First-principles data

| crystal | symmetry | experiment | method | V/N [Å^3/atom] |
|---|---|---|---|---|
| ZnNaAs | P4/nmm | - | r²SCAN+rVV10 | 19.9 |
| Sb2Te3 | P-3c1 | Sb2Te3 (R-3m): volume = 31.24 Å³/atom (diffraction) | r²SCAN+rVV10 | 34.2 |
| In3Pd2 | P-3m1 | - | DFT-r2SCAN | 20.0 |
| CoNi5RuPt5 | Pmmm | - | DFT-r2SCAN | 13.1 |
| Be4BO4N | R3m | - | HSE06+D3 | 6.4 |
| zinc silicon nitride | Pmc2_1 | - | DFT-HSE06 | 10.2 |
| Au2TbLa2As4 | P4/nmm | - | DFT-r2SCAN | 23.8 |
| Mo19Si5B16 | Pmm2 | - | DFT-r2SCAN | 10.9 |
| TiHf2RbN4 | R3m | - | DFT-r2SCAN | 13.0 |
| NbKTeO6 | Ima2 | - | DFT-r2SCAN | 15.2 |
| Cu2SiSe3 | P2_1/c | - | r²SCAN+rVV10 | 20.3 |
| Sn6As4OS | P1 | - | DFT-r2SCAN | 23.9 |
| Li2MoO4 | Pnma | Li2MoO4 (R-3): volume = 13.49 Å³/atom (150 K, diffraction) | r²SCAN+U+rVV10 | 11.4 |
| RaBa3SrO9 | P4/nmm | - | DFT-r2SCAN | 17.1 |
| Sr8O7 | Cmme | - | r²SCAN+rVV10 | 18.7 |
| ordered Zr1.5Ti1.5Mo2Te1.5Se3.5S5 | P3 | - | r²SCAN+rVV10 | 22.8 |
| Sn2KSb2 | R-3m | - | DFT-r2SCAN | 34.0 |
| Eu2Sr2Te3 | R-3m | - | r²SCAN+rVV10 | 38.4 |
| Al35Si2P35 | P3m1 | - | DFT-r2SCAN | 20.6 |
| Ba3V2O8 | R-3m | volume = 15.79 Å³/atom (diffraction) | DFT-HSE06 | 15.9 |
| InW8V | P4/nmm | - | DFT-r2SCAN | 16.6 |
| Zn8Ta7O24(PO4) | Pm | - | r²SCANh | 13.1 |
| Cu2Sr8Li2NaSi4Cl5 | R-3m | - | HSEsol | 25.4 |
| ThCuCsSe2S | Cmcm | - | DFT-r2SCAN | 29.6 |